First-principles data

Mg2Cd2BeSe5 (space group Imm2) was studied in vdW-DF3-opt2, where its volume equals 25 Å³ per atom.
Within rVV10, vanadium(V) fluoride (VF5) (space group Cc) (at 1.5 gigapascals) (remark: doubtful: two programs disagree under rVV10) is found to have a volume of 13 Å³ per atom. As measured, VF5 (Pnma) at ambient pressure has a volume of 14.16 Å³/atom (diffraction).
TiHf3Se8 (space group P1) was studied in DFT (r2SCAN), where its volume equals 23 Å³ per atom.
tungsten(VI) chloride (WCl6) (space group R-3) was studied in rVV10, where its lowest optical phonon at the zone centre (negative if imaginary) equals 74.47 cm⁻¹.
Within HISS, Ca2Pd3Si (space group R-3m) (+2% biaxial strain in the (11-20) plane) is found to have a lowest optical phonon at the zone centre (negative if imaginary) of 72.17 cm⁻¹.
GaTiZr4 (space group P4/mmm) was studied in MACE-MPA-0 (machine-learned potential) (remark: doubtful: it relaxed to a cell whose proportions differ from the given one's by over 8%), where its elastic constant C44 equals 60.90 GPa, its Poisson's ratio (Hill average) equals 0.386, its longitudinal speed of sound in a polycrystal equals 4.644 km/s, its transverse speed of sound in a polycrystal equals 2.000 km/s and its elastic Debye temperature equals 244.3 K.
Within r²SCAN+D3(BJ), ReMo2SSe5 (space group Cm) ((001) biaxial strain, ε = -2.4%) (remark: doubtful: two programs disagree under rVV10) is found to have an energy relative to the unstrained cell of 11.65 meV/atom.
Within PET-MAD-S 1.6 (machine-learned potential), Ga2NiZr6 (space group P-62m) (at 6 gigapascals) is found to have a lowest optical phonon at the zone centre (negative if imaginary) of 102.8 cm⁻¹.
AlBaSiN3 (space group P21) was studied in HSEsol, where its volume equals 12 Å³ per atom.
Fe2YS3 (space group P-3m1) was studied in DFT (r2SCAN) (remark: not the ground state), where its volume equals 19 Å³ per atom.
Within hybrid DFT (HSE06), In2AlGaP2Sb2 (space group Cm) (-1.6% biaxial strain in the (010) plane) (remark: without LO-TO splitting) is found to have a highest zone-center phonon of 373 cm⁻¹.
Al2Ga2PAs3 (space group Fmm2) ((001) biaxial strain, ε = +0.75%) was studied in DFT (r2SCAN), where its energy relative to the unstrained cell equals 0.978 meV/atom and its mean in-plane stress, positive in tension equals 0.933 GPa.